Calculated properties

| Crystal | Space group | System | Method | Remark | Result | measured |
|---|---|---|---|---|---|---|
| Gd3Ni6Ga2 | Im-3m, No. 229 | - | r2SCAN | not an altermagnet | spin polarisation of a current along its best direction 0.00 %; largest altermagnetic splitting 0.00 eV; mean altermagnetic splitting 0.000 eV | - |
| InAlSeS2 | Cmc21, No. 36 | - | HSE06+D3 | - | volume 22.4 Å³/atom | - |
| suolunite (Ca2Si2O5(OH)2·H2O) | Fdd2 | - | HSE06 | - | calculated band gap 7.17 eV | - |
| PbPo | Fm-3m | (100) surface | r²SCAN+rVV10 | - | ionization energy 4.61 eV | - |
| Sr2WO5 | P1, No. 1 | - | HSE06 | - | net magnetic moment 0.00 μB/atom | - |
| Ca3Sn | Pm-3m, No. 221 | - | the RPA on the bulk modulus (on r²SCAN's orbitals) | - | bulk modulus by the RPA 33.8 GPa | - |
| Gd3InO6 | Ia-3, No. 206 | - | r2SCAN | - | gain of a spin spiral over the lowest collinear order 0.0 meV per magnetic atom; twist of the spin spiral 0 ° per nm; angle from collinear of the spiral's nearest spins that turn 0.00 ° | - |
| Al4V2O9 | P-3c1 | - | r²SCAN+U | the magnetic order is undecided | largest atomic moment 1.48 μB | - |
| La2MgSnO6 | P21/c | - | G0W0 from r²SCAN, before the exciton | - | calculated band gap by G0W0, before the exciton 6.58 eV | - |
| rock-salt barium selenide | Fm-3m, No. 225 | - | r²SCAN+rVV10 | - | density 4.98 g/cm³; cohesive energy 4.86 eV/atom | density 5.02 g/cm³ (cubic, 298 K), cohesive energy 800 kJ/mol (heats of formation) |
| BeGaPSe | R3m, No. 160 | - | r2SCAN | - | shear modulus 54 GPa; Young's modulus 132 GPa | - |
| 2H delafossite YCuO2 | - | - | r²SCAN+U+rVV10 | - | volume 15.2 Å³/atom | - |
| tetragonal spinel copper chromite | - | - | r²SCAN+U | - | calculated least direct gap 0.68 eV | - |
| Mn4Al11 | P-1, No. 2 | (103) facet | r2SCAN | - | surface energy 1.54 J/m2 | - |
| MgNi6As4 | P-6m2 | (10-11) surface, no spin | r2SCAN | - | surface energy 0.89 J/m2 | - |
| PbO | P4/nmm | - | r²SCANh | - | calculated band gap 2.40 eV | band gap 1.9 eV (tetragonal, indirect) |
| ZnSnAsP | Cc, No. 9 | - | r²SCAN+rVV10 | - | bulk modulus 70 GPa | - |
| Sc2ZrN3 | P-3m1 | - | r2SCAN | - | bulk modulus 229 GPa | - |
| ordered Hf2.5Zr0.5C2 | C2/m, No. 12 | (11-2) facet | r2SCAN | - | work function 3.54 eV | - |
| Ca(SH)2 (calcium hydrosulfide) | P-3m1, No. 164 | - | r2SCAN | - | density 1.79 g/cm³; energy above competing phases 43 meV/atom; cohesive energy 3.58 eV/atom | - |
| Zr6CoAl2 | P-62m, No. 189 | - | r2SCAN | - | formation energy -0.33 eV/atom | - |
| V3Se4 | C2/m | - | r2SCAN | - | volume 19.4 Å³/atom | volume 18.24 Å³/atom (diffraction) |
| YScSi2O7 | C2, No. 5 | - | r2SCAN | - | shear modulus 68 GPa; Young's modulus 178 GPa | - |
| BaLa2O4 | Pnma | - | G0W0 with spin-orbit coupling | - | calculated band gap 5.02 eV | - |
| Sr2NiMoO6 (strontium nickel molybdate) | I4/m, No. 87 | - | derived from the RPA on the spins' coupling (on r²SCAN+U's orbitals) | - | lead of the best antiparallel order over parallel spins by the RPA 14 meV per magnetic atom | - |
| ZnBeSe2 | I-42d | - | AFQMC on cohesion (with the RPA's size correction) | - | cohesive energy by AFQMC 3.465 eV per atom; share of the cohesive energy that comes from correlation 34 % | - |
| Zr2TiN2 | R-3m, No. 166 | - | r2SCAN | - | density 6.40 g/cm³; energy above competing phases 124 meV/atom; cohesive energy 6.65 eV/atom; states at Fermi level 0.49 per eV per atom | - |
| KMnI3 | Pnma | - | HSE06 | - | net magnetic moment 0.00 μB/atom | - |
| Sc3AlN | Pm-3m, No. 221 | - | r2SCAN | - | bulk modulus 116 GPa | - |
| VRuBe4 | F-43m, No. 216 | - | r2SCAN | - | net magnetic moment 0.00 μB/atom | - |
| Al3BN4 | Cm, No. 8 | - | derived from r²SCAN and from AFQMC on cohesion (with the RPA's size correction) | - | cohesive energy by AFQMC per volume 0.6283 eV/Å³ | - |
| InP (indium phosphide) | - | - | HSE06 | - | calculated least direct gap 1.35 eV; calculated band gap with spin-orbit coupling 1.32 eV | band gap 1.34 eV (zinc blende, 300 K), band gap 1.3 eV (sphalerite) |